DFT results

1. tungstia [Pm-3m, No. 221], +0.8% equibiaxial strain in (110): LDA calculated band gap 0.5 eV [experiment: unstrained WO3 (monoclinic, P21/c): band gap 2.8 eV]
2. InGaAlN$_3$ (indium gallium aluminum nitride) [Cm, No. 8], -1.5% equibiaxial strain in (001): PET-OMat-S+D3(BJ) (machine-learned potential) energy relative to the unstrained cell 5.201 meV/atom, mean in-plane stress, positive in tension -4.497 GPa
3. nickelous bromide, nanosheet, same cell size and shape as NiCl$_2$: PBEsol magnetic moment 0.7 μB/atom
4. HfZr2VN4 [Pmm2], no spin: r2SCAN (remark: doubtful: it includes the strain energy of another functional's geometry) energy relative to the ferromagnetic start 523.6 meV per V atom
5. K$_2$RbBiCl$_6$ (potassium rubidium bismuth chloride) [Fm-3m, No. 225], 3 GPa: PET-OMAD-S (machine-learned potential) volume 33 Å³/atom
6. ZnSc$_2$PbO$_6$ (zinc scandium lead oxide) [P-6m2, No. 187]: PBE formation energy -2.1 eV/atom
7. CoAg$_2$Al intermetallic [P3m1, No. 156], 10 GPa: PBE magnetic moment 0.2 μB/atom
8. Ta$_5$NbRu$_6$ intermetallic [C2/m, No. 12]: r2SCAN formation energy -0.3 eV/atom
9. ordered Sn$_{0.5}$Si$_{0.5}$C [P6$_3$mc, No. 186]: GW (G₀W₀@PBE) calculated band gap 1.7 eV
10. ordered Zr$_{0.5}$Hf$_{0.5}$O$_2$ [I-4m2, No. 119]: r2SCAN+rVV10 shear modulus (Hill average) 42.80 GPa, Young's modulus (Hill average) 119.7 GPa, elastic constant C11 371.3 GPa, elastic constant C12 109.9 GPa, elastic constant C13 149.3 GPa
11. CaO$_2$RuS [P4/mmm, No. 123]: PBE lattice constant a 3.872 Å, lattice constant c 5.036 Å, density 4.514 g/cm³, mean distance to the nearest neighbour 2.213 Å
12. BaCoOSe [Cmcm, No. 63]: LDA (remark: doubtful: it includes the strain energy of another functional's geometry) formation energy -1.5 eV/atom
13. 2H-tungsten(IV) selenide: optB88-vdW volume 21 Å³/atom [experiment: volume 20.15 Å³/atom (diffraction)]
14. stannous selenide [Cmcm, No. 63], -1.5% axial strain in the [100] direction: vdW-DF-C09 (remark: doubtful: the gap is so narrow that the bands may be inverted) electron effective mass 0.19 m_e
15. rock-salt SnAs [Fm-3m]: AM05 (remark: doubtful) density of states within about 0.2 eV of the Fermi level 0.332 states/eV per atom
16. platinum diarsenide [Pnnm, No. 58]: PBE density of states within about 0.2 eV of the Fermi level 0.142 states/eV per atom, shear modulus (Hill average) 68.91 GPa, Young's modulus (Hill average) 175.3 GPa, Poisson's ratio (Hill average) 0.272, longitudinal speed of sound in a polycrystal 4.721 km/s, transverse speed of sound in a polycrystal 2.642 km/s